formula; symmetry; system; theory; result; observed
chalcopyrite BeSiN2; I-42d; -1% biaxial strain in the (110) plane; r2SCAN meta-GGA; "a-axis lattice constant 4.041 Å; length of lattice vector c 8.038 Å; crystallographic density Dx 3.295 g/cm3; average nearest-neighbor distance 1.736 Å; smallest first-neighbour distance of silicon 1.732 Å; maximum first-shell Si–neighbour separation r_max 1.737 Å"; unstrained BeSiN2 (wurtzite, P63mc): density 3.12 g/cm³ (pycnometric)
MnIr3; Pm-3m; -; r2SCAN meta-GGA; "a-axis lattice constant 3.814 Å; crystallographic density Dx 18.91 g/cm3; average nearest-neighbor distance 2.697 Å"; -
Nb5Ag; Cmmm; -; r2SCAN meta-GGA; "a-axis lattice constant 4.687 Å; b lattice parameter 13.54 Å; length of lattice vector c 3.374 Å; crystallographic density Dx 8.878 g/cm3; average nearest-neighbor distance 2.797 Å; smallest first-neighbour distance of niobium 2.775 Å"; -
RbScTe2; P63/mmc; -; r2SCAN meta-GGA; "a-axis lattice constant 4.327 Å; length of lattice vector c 16.92 Å; crystallographic density Dx 4.669 g/cm3; average nearest-neighbor distance 3.133 Å"; -
BaBi5; C2/m; -; DFT (PBEsol); "a-axis lattice constant 8.700 Å; b lattice parameter 11.13 Å; length of lattice vector c 5.042 Å; crystallographic density Dx 9.832 g/cm3; average nearest-neighbor distance 3.238 Å; average bond length from Ba to its 14 closest atoms 3.781 Å"; -
cubic Na2WO4; -; -; r2SCAN meta-GGA; "a-axis lattice constant 9.084 Å; crystallographic density Dx 5.207 g/cm3; average nearest-neighbor distance 1.960 Å"; a = 9.13 Å (298 K, time-of-flight neutron powder diffraction)
Mg3V2O8; Cmce; (001) plane strained biaxially by +1%; r2SCAN meta-GGA; "a-axis lattice constant 6.091 Å; b lattice parameter 11.55 Å; length of lattice vector c 8.233 Å; crystallographic density Dx 3.472 g/cm3; average nearest-neighbor distance 1.791 Å; smallest first-neighbour distance of vanadium 1.696 Å"; "Mg3V2O8 (Cmce): a = 6.062, b = 11.44, c = 8.315 Å (powder, 298 K, X-ray diffraction, on the paper's own axes); unstrained Mg3V2O8 (orthorhombic, Cmce): density 3.473 g/cm³ (calculated from unit cell, X-ray)"
monoclinic InTaO4; -; uniaxial strain ε = -0.5% along [010]; r2SCAN meta-GGA; "a-axis lattice constant 4.854 Å; b lattice parameter 5.770 Å; length of lattice vector c 5.172 Å; crystallographic density Dx 8.249 g/cm3; average nearest-neighbor distance 1.962 Å; smallest first-neighbour distance of tantalum 1.891 Å"; InTaO4 (P2/c): a = 4.832 Å (powder XRD, on the paper's own axes)